Calculated properties

CdAg₄As₂ (space group R3̄m, #166) | DFT (r2SCAN) | average volume per atom: 18.9 Å³ per atom
Hf₄C₂AsSe (space group P6̄m2, #187) | DFT (r2SCAN) | average volume per atom: 15.8 Å³ per atom
AgZn₅ (space group Cmmm, #65), -0.75% [010] uniaxial strain | vdW-DF-cx | density of electronic states g(E) within roughly 0.2 eV on either side of the Fermi level: 0.289 states/eV per atom
Cr₂Co₃Sn₂ (space group R3m, #160), (0001) biaxial strain, ε = +2% | v2-sregTM | density of electronic states g(E) within roughly 0.2 eV on either side of the Fermi level: 0.955 states/eV per atom | spin polarization around the Fermi energy: 80.66 % | maximum local spin moment: 2.551 μ_B
Li₂SrSe₂ (space group P3̄m1, #164) | DFT (r2SCAN) | lowest q = 0 optical phonon frequency ν_opt (minus sign if imaginary): 102.5 cm^-1
Ti3Au (space group Pm-3m), on the lattice of Ti3Cu | BLYP | lowest q = 0 optical phonon frequency ν_opt (minus sign if imaginary): 144.5 cm^-1
Ag₃GeF₇ (space group R3m, #160), +3% [112̄0] uniaxial strain, lateral dimensions fixed | DFT-PBEsol | effective mass of electrons: 0.44 mₑ
Au₄AgGa (space group Cmmm, #65) | DFT (r2SCAN) | average volume per atom: 17.2 Å³ per atom
Ir6LiAl5 (space group Cmmm), +0.5% uniaxial strain along [001] | DFT (LDA) | density of electronic states g(E) within roughly 0.4 eV on either side of the Fermi level: 0.208 states/eV per atom
NbMoS4 (space group P-3m1) | DFT (LDA) | average volume per atom: 17.4 Å³ per atom
Rb3VTe4 (space group I-43m) | r2SCAN+D3(BJ)-ATM | hole conductivity effective mass (directional harmonic mean): 0.782 mₑ
Cd₇HgS₆Se₂ (space group P3m1, #156) | DFT (LDA) (remark: doubtful: the gap is so narrow that the bands may be crossed or inverted) | theoretical minimum vertical band gap: 0.080 eV
Mn2Ga5 (space group P4/mbm), +3.6% biaxial strain in the (110) plane | DFT (r2SCAN) | theoretical energy band gap: 0.00 eV
Ti7CoCu8 (space group Pmm2), -3% uniaxial strain along [001] | EAM (force field) | average volume per atom: 14.4 Å³ per atom
MoNi₂Cu (space group P4/mmm, #123) | LAK | density of electronic states g(E) within roughly 0.2 eV on either side of the Fermi level: 0.695 states/eV per atom | ⟨vF⟩: 3.787 10⁵ m/s
Pt3Se4 (space group R-3m), at 1 GPa | DFT-PBEsol | average volume per atom: 19.2 Å³ per atom
ScZrBi (space group I4/mmm, #139) | MACE-MPA-0 (machine-learned potential) (remark: without LO-TO splitting) | maximum zone-center phonon frequency (no LO-TO splitting): 183 cm^-1
Cu₂InAlO₄ (space group P2/m, #10), +1% (100) biaxial strain, out-of-plane dimension fixed | hybrid DFT (HSE06) | theoretical minimum vertical band gap: 2.097 eV
Cu₃AsS₄ (space group P4̄3m, #215), +2% [001] uniaxial strain | DFT (r2SCAN) | average volume per atom: 18.3 Å³ per atom; vs measured: unstrained Cu3AsS4 (Pmn21): volume = 18.46 Å³/atom (diffraction)
rhombohedral LAO (space group R3̄c, #167), +1.5% [0001]/[112̄0] shear strain | DFT (r2SCAN) (remark: doubtful: two programs disagree under PBEsol) | theoretical energy band gap: 4.18 eV; vs measured: unstrained LaAlO3 (perovskite, R-3c): band gap = 5.6 eV
Ta₄Rh (space group I4/m, #87) | DFT (r2SCAN) | average volume per atom: 17.1 Å³ per atom
VSnO₄ (space group Pmn2₁, #31) | DFT-PBEsol | average volume per atom: 12.1 Å³ per atom
Mg2SnSe4 (space group Fd-3m), +0.8% biaxial strain in the (001) plane | DFT (r2SCAN) | ΔE vs. the undeformed cell: 0.639 meV per atom | ⟨σ∥⟩ (tension positive): 0.527 GPa
Al₂B₂NAs₃ (space group Amm2, #38) | hybrid DFT (HSE06) (remark: without LO-TO splitting) | maximum zone-center phonon frequency (no LO-TO splitting): 703 cm^-1
Cs2PbHgCl6 (space group Fm-3m), -1.2% uniaxial strain along [111] | DFT (r2SCAN) | theoretical energy band gap: 1.61 eV
HfZrMo₂N₄ (space group R3m, #160) | DFT-PBEsol | density of electronic states g(E) within roughly 0.2 eV on either side of the Fermi level: 0.580 states/eV per atom
Ag₈Cu (space group P3̄m1, #164) | SevenNet-l3i5 (machine-learned potential) (remark: without LO-TO splitting) | maximum zone-center phonon frequency (no LO-TO splitting): 187 cm^-1
PdAuAgSn₂ (space group P3m1, #156) | hybrid DFT (HSE06) | K0: 89 GPa
CoPdNiSi₆ (space group P3m1, #156) | HSE12s | density of electronic states g(E) within roughly 0.2 eV on either side of the Fermi level: 0.133 states/eV per atom
MnPd2Al (space group P4/mmm) | EV93 (remark: not the ground state) | total magnetic moment per atom: 1.05 μ_B/atom
Zr₃MoSe₆ (space group R3̄, #148) | PET-OMat-S (machine-learned potential) | ΔHf: -1.13 eV per atom
B2NSb, sheet | GLLB-SC | theoretical minimum vertical band gap: 0.741 eV